First-principles data

We ran HSE06@PBE on Mg₂Zn₂S₃Se in No. 156 (+2.4% biaxial strain in the (10-10) plane) and found that its calculated band gap is 2.7 eV.

We ran DFT (PBEsol) on YLuH6O6 in P-6 and found that its density ρ is 5.287 g/cm3, its mean nearest-neighbour distance is 1.177 Å, its unit-cell edge length a is 6.201 Å, its c-axis length is 3.451 Å and its average nearest-neighbor distance at the 6-coordinate Lu site is 2.354 Å.

When cubic PbTiO3 in Pm-3m is calculated with HSEsol, the calculated band gap is 2.6 eV.

When CsRbAgAsCl₆ in No. 216 (on the lattice of CsRbAgSbCl6) is calculated with DFT-LDA, the CBM effective mass is 0.32 m₀.

When YCo₃AlSi in No. 191 is calculated with MACE-MPA-0 (machine-learned potential), the K_0 is 139 GPa.

When BaSrHf₂O₆ in No. 123 (-3% biaxial strain in the (001) plane) is calculated with r2SCAN+rVV10, the volume per atom is 13 Å3/atom.

We ran DFT (PBEsol) on MnPC in Pmm2 and found that its total magnetic moment per atom is 0.9 μ_B/atom.

When AlBN₂ in No. 156 (+2.25% shear strain between [1-100] and [11-20]) is calculated with PET-MAD-S 1.6 (machine-learned potential) (remark: without LO-TO splitting), the ω_max(Γ) is 1047 cm-1.

We ran DFT (PBEsol) on MgCdZn₂O₄ in No. 156 (remark: without LO-TO splitting) and found that its ω_max(Γ) is 598 cm-1.

We ran GW (G0W0 from PBE) on HfPtS₂Se₂ in No. 10 (+1.12% shear strain between [001] and [010]) and found that its calculated minimum direct energy gap is 1.314 eV.

When PbHg₃Se₂Te₂ in No. 8 is calculated with PW91, the CBM effective mass is 0.14 m₀.

We ran PET-OMat-S (machine-learned potential) on SnGe in C2/m and found that its lowest Γ-point phonon frequency excluding acoustic modes (imaginary reported as negative) is 41.16 cm-1.

Experimentally, SiO2 (C2221) has a volume of 15.08 Å³/atom (diffraction). When orthorhombic tridymite (SiO₂) in No. 20 is calculated with non-SCC DFTB (tight binding), the volume per atom is 14 Å3/atom.

In the lab, unstrained Na3AgS2 (Ibam) shows a volume of 23.06 Å³/atom (diffraction). We ran SevenNet-l3i5 (machine-learned potential) on Na₃AgS₂ in No. 72 (+0.5% biaxial strain in the (001) plane) and found that its volume per atom is 24 Å3/atom.

In experiments on LaB6 (Pm-3m), the density is 4.73 g/cm³ and a = 4.15 Å (D2_1 (CaB6 type)). We ran r2SCAN meta-GGA on LaB₆ in No. 221 and found that its density ρ is 4.726 g/cm3, its mean nearest-neighbour distance is 1.859 Å, its unit-cell edge length a is 4.152 Å and its average nearest-neighbor distance at the 24-coordinate La site is 3.051 Å.

We ran DFT-LDA on a freestanding sheet of Mo₂S₃Se (+1% biaxial strain in its plane) (remark: doubtful) and found that its electron affinity χ is 4.2 eV.

Experimentally, SrTiO3 (Pm-3m) has an electron mass of 1.5 mₑ (a cyclotron mass, at a low temperature, by quantum oscillations, on electron-doped single crystals). We ran DFT-LDA on cubic SrTiO₃ and found that its CBM effective mass is 0.55 m₀.

When CdHg₆Se₃Te₄ in No. 160 is calculated with Stillinger-Weber (force field), the single-crystal elastic constant C44 is 15.03 GPa, the ν_H is 0.338, the aggregate compressional wave velocity V_P is 2.950 km s⁻¹, the transverse elastic wave velocity in the polycrystal is 1.459 km s⁻¹ and the Debye temperature from elastic wave velocities is 154.8 K.

We ran DFT (PBEsol) on SnPtS₃Se in No. 46 and found that its formation energy from the elements is -0.4 eV per atom.

When CuCdSn₂O₆ in No. 146 (at 10 GPa) is calculated with MACE-MPA-0 (machine-learned potential), the volume per atom is 12 Å3/atom.

We ran DFT (PBEsol) on Sn₂SbCl in No. 187 and found that its volume per atom is 29 Å3/atom.

Experiment gives unstrained SiC (4H, P63mc) a hole mass of 1 m_e (density-of-states). When 21R-SiC (-0.8% biaxial strain in the (0001) plane) is calculated with GFN1-xTB (tight binding), the harmonic average of the effective mass of holes over crystal directions is 1.071 m₀.

We ran PBE+U on AgCuMnF₆ in No. 102 and found that its formation energy from the elements is -2.1 eV per atom.

When HfSi₅C₃Ge₃ in No. 6 is calculated with DFT (PBE) (remark: doubtful: it includes the strain energy of another functional's geometry), the formation energy from the elements is 0.2 eV per atom.